Simulation summary

Compound & Symmetry & Case & Theory & Remark & Result & lab value \\
\hline
Cd1 Pb1 S2 & #8 & P = 1 GPa & rev-vdW-DF2 & - & volume 23 Å³ per atom & - \\
Nb1 O2 & #12 & - & DFT (PBE) & - & volume 14 Å³ per atom & Nb1 O2 (I41/a): volume 11.71 Å³/atom (diffraction) \\
MgO & Fm-3m & +3% uniaxial strain along [111] & HSE06@PBE & - & theoretical smallest direct gap 6.185 eV & unstrained MgO (Fm-3m): band gap 7.7 eV (direct, optical) \\
Al1 Hf1 N2 Y1 Zr3 & #156 & - & SevenNet-0 (machine-learned potential) & - & bulk modulus 125 GPa & - \\
MnP-type NiSi & Pnma & - & DFT-LDA & - & volume 11 Å³ per atom & volume 12.15 Å³/atom (diffraction) \\
Hf1 S4 Zr1 & #11 & - & HSE06@PBE & - & theoretical band gap 2.0 eV & - \\
epsilon-FeSi & - & (111) plane strained biaxially by +1% & GW (G0W0 from PBE) & - & theoretical band gap 0.3 eV & unstrained FeSi (cubic B20, P213): band gap 0.07 eV (single crystal, infrared reflectivity) \\
Ag2 As1 Bi1 K4 & #38 & (001) plane strained biaxially by +1.5% & DFT (PBEsol) & doubtful & static permittivity 13 & - \\